AgCu2Cl3(1 0 0) slab (I-4m2, No. 119), 5.7 Å thin film
functional: HSE06
electron affinity: 3.5 eV

Ga6TeS2Se3 (P321, No. 150)
functional: PBE+D3(BJ)
computed band gap: 1.0 eV

Al2PAs (P3m1), neutral As vacancy (site 2 of 2), 32-atom cell
functional: r2SCAN
remark: doubtful: the moment doesn't fit the electron count, so bands are partly filled on this k-mesh
net spin moment of the cell: 0.888 μB
largest spin moment on one atom: 0.061 μB

Fe4Co(1 0 0) slab (C2/m, No. 12), 10.5 Å thin film
functional: r2SCAN
remark: doubtful: it includes the strain energy of another functional's geometry
surface energy: 3.4 J/m²

AuInSn2(1 1 0) slab (P4/mmm, No. 123), 9.7 Å thin film
functional: PBE
remark: doubtful: it includes the strain energy of another functional's geometry
surface energy: 0.3 J/m²

Fe6AlAsN2 (I-42m, No. 121), neutral Al-on-Fe antisite defect (13-fold site), supercell of 40 atoms
functional: r2SCAN
density of states within about 0.4 eV of the Fermi level: 0.684 states/eV per atom
spin polarisation near the Fermi level: -41.41 %
net spin moment of the cell: 43.7 μB
largest spin moment on one atom: 2.025 μB

MoN (P63/mmc), Mn substituting for Mo (site 1 of 2), 1 in 16
functional: PBE
remark: doubtful
substitution energy: 0.5 eV

cubic Na3SbSe4
functional: MACE-MPA-0 (machine-learned potential)
energy of formation: -0.7 eV per atom

SnGeSe2 (Pmc2_1, No. 26), two-dimensional structure, 2-layer
functional: rVV10
remark: doubtful
ionization potential: 5.0 eV

Pb6S5Se (P2/m, No. 10), neutral Se-on-S antisite defect (site 3 of 3), supercell size: 24 atoms, reference: pure elements
functional: PBEsol
defect formation energy: 0.1 eV

MgAl2O4 spinel (Fd-3m)
functional: r2SCAN+D3(BJ)-ATM
volume: 9 Å³ per atom
measured: volume = 9.42 Å³/atom (diffraction)

In4AlGaAs6 (Cm, No. 8)
functional: SevenNet-l3i5 (machine-learned potential)
energy of formation: -0.3 eV per atom

ZrSnS2Se2 (Pm, No. 6), two-dimensional structure, 1-layer-thick film
functional: LDA
density of states within about 0.2 eV of the Fermi level: 0.194 states/eV per atom

Hf3SiO8 (Cmmm, No. 65)
functional: BLYP
energy of formation: -3.3 eV per atom

Si2GeSn (P3m1), (11-20) surface, 8.2 Å film, hydrogen-capped
functional: PBE
electron affinity: 3.4 eV

Ta2VSi6 (C222, No. 21)
functional: PET-MAD-S 1.6 (machine-learned potential)
energy of formation: -0.4 eV per atom

ZrTiN2(1 1 0) slab (P4/mmm, No. 123), 6.6 Å thin film
functional: PET-OMat-S (machine-learned potential)
surface energy: 1.1 J/m²

θ-Al2O3 (C2/m), (100) surface, 11.6 Å film
functional: LDA
ionization potential: 7.2 eV

rock-salt SnSb(0 0 1) slab (Fm-3m, No. 225), 15.5 Å thin film
functional: PBEsol
remark: doubtful: it includes the strain energy of another functional's geometry
surface energy: 0.4 J/m²

AlIn3PAs2Sb (Pm, No. 6)
functional: PBE
bulk modulus: 51 GPa

VS2 (P-3m1, No. 164)
functional: LDA
density of states within about 0.2 eV of the Fermi level: 0.649 states/eV per atom
mean Fermi velocity: 3.613 10⁵ m/s

GaAl2As3(1 0 0) slab (Imm2, No. 44), 4.1 Å thin film
functional: HSE06@PBE
ionization potential: 5.9 eV

InAlSb2(11-20) slab (R3m, No. 160), 9.0 Å thin film
functional: HSE06@PBE
computed smallest direct gap: 1.561 eV

thortveitite-type In2Ge2O7(1 1 0) slab, 5.3 Å thin film
functional: PBE
ionization potential: 7.4 eV